compound, symmetry, case, functional, remark, computed bandgap [eV], measured
Ba2SrO3, Immm, +1.5% uniaxial strain along [010], PBEsol, -, 2.17, -
L12 NbRu3, Pm-3m, "-2.4% biaxial strain in the (111) plane, other dimensions held", r2SCAN, -, 0.00, "unstrained NbRu3 (phase not stated): band gap = 0 eV (a metal, no gap)"
famatinite-type Cu3AsSe4, -, under uniaxial strain of -0.8% in the [001] direction, HSE06, doubtful, 0.39, unstrained Cu3AsSe4 (I-42m): band gap = 0.88 eV (298 K)
SrNiF6, "R-3, No. 148", -, GW (G₀W₀@PBE), -, 4.68, -
IrPS, Pmn21, -, HSEsol, -, 1.89, -
PdNb2Se6, "C2/m, No. 12", at the lattice parameters of PdNb2S6, r2SCAN+rVV10, -, 0.00, -
2H-YCuO2, "P63/mmc, No. 194", -, AM05, -, 2.72, YCuO2 (phase not stated): optical gap = 3.5 eV
PdAl2, Fm-3m, +2.4% biaxial strain in the (001) plane, optPBE-vdW, -, 0.00, -
Cd6SSe2Te3, "Pm, No. 6", -, HSE06, -, 1.29, -
BaCaZn2Ga2, "P-3m1, No. 164", -, r2SCAN+SOC, -, 0.00, -
MgSn2Se3, P-3m1, -, HSE06, -, 0.26, -
NbMo5, "P2/m, No. 10", -, rVV10, -, 0.00, -
AgSiP, "R3m, No. 160", -, r2SCAN, -, 1.06, -
Ca2ZrMnO6, "Fm-3m, No. 225", at the lattice parameters of Sr2ZrMnO6, DD-PBE0, -, 3.30, -
BiNbO4 (bismuth niobate), "Cmc21, No. 36", -, HSE06, -, 3.74, BiNbO4 (phase not stated): band gap = 2.6 eV
Ba2In2O5, Ima2, -1% biaxial strain in the (001) plane, AM05, -, 1.05, "Ba2In2O5 (Ima2): optical gap = 2.94 eV (at an unstated temperature, by diffuse reflectance spectroscopy, on a polycrystal)"
La2GaAl2Ge, "P-6m2, No. 187", "under biaxial strain of +1% in the (0001) plane, other dimensions fixed", HISS+SOC, -, 0.00, -
MgZr2Rh, P4mm, -, PBEsol, -, 0.00, -
AgZr, "P-3m1, No. 164", -, AM05, -, 0.00, -
CuSeO3 (copper(II) selenite), "P-1, No. 2", under 6 GPa, HSE03, not the ground state, 2.83, CuSeO3 (phase not stated) at ambient pressure: band gap = 3.9 eV
BaCu4As2, "R-3m, No. 166", -, HSE06, -, 0.00, -
SiCl3, "R-3, No. 148", under 8 GPa, RS-DDH, -, 6.88, -
VPd2Zn, "Cmmm, No. 65", -, PBEsol, -, 0.00, -
LuNa2GaS4, I-4, on the lattice of LuAg2GaS4, optB88-vdW+U, -, 2.93, -